DFT (r2SCAN) predicts that an interstitial F atom (F_i) in Ni7PdSi8 in P-1, no. 2 has a binding energy of a single interstitial F atom of -0.02 eV, a relaxation volume Ω_rel of an interstitial fluorine atom of 15.3 Å^3 and a change in the cell's net magnetic moment due to a single fluorine interstitial of 0.00 Bohr magnetons. hybrid DFT (HSE06) gives Gd15Cu16SbO48 in Cm, no. 8 a V/N of 11.0 Å³ per atom. DFT (r2SCAN) gives Gd2Te3 in P-4m2 a ρ of 7.14 g/cm^3, a ΔE vs. competing phases of 41 meV/atom and a crystal binding energy relative to isolated atoms of 4.59 eV/atom. In experiments on Gd2Te3 (orthorhombic, Pnma), the density is 7.7 g/cm³ (298 K). r²SCAN+rVV10 predicts that BaBi2S4 in P-6, no. 174 has a magnetization M of 0.00 μB per atom. DFT (r2SCAN) predicts that Ir7WN16 in P1 has a ΔEf of 0.31 eV/atom. r²SCAN+rVV10 predicts that tetragonal CsPb2Cl5 in I4/mcm has a calculated energy gap of 4.21 eV. In the lab, it shows an optical gap of 4.46 eV (powder, diffuse reflectance onset). DFT (r2SCAN) gives PbTiS2 in R-3m (remark: the magnetic order is undecided) a magnetization M of 0.14 μB per atom. r²SCANh gives α-silver gallium oxide in R-3m, no. 166 (elements: metals) a formation energy of the most stable exchange antisite pair of 5.84 eV. r²SCAN+D4 gives a (0001)-oriented surface of Hf2PSe2 in R-3m, no. 166 an E_surf of 0.13 J m-2. DFT (r2SCAN) predicts that a (21-30)-oriented surface of MgPdCd in P6_3/mmc, no. 194 (remark: perhaps lowered by a distortion) has an E_surf of 1.01 J m-2. r²SCAN+rVV10 gives a (001)-oriented surface of Ge5SeS4 in C2/m, no. 12 (remark: perhaps lowered by a distortion) an E_surf of 0.30 J m-2. DFT (r2SCAN) gives Cs4Au3 in I-43d, no. 220 a shear modulus G of 5 GPa and a Young's modulus (Y) of 13 GPa.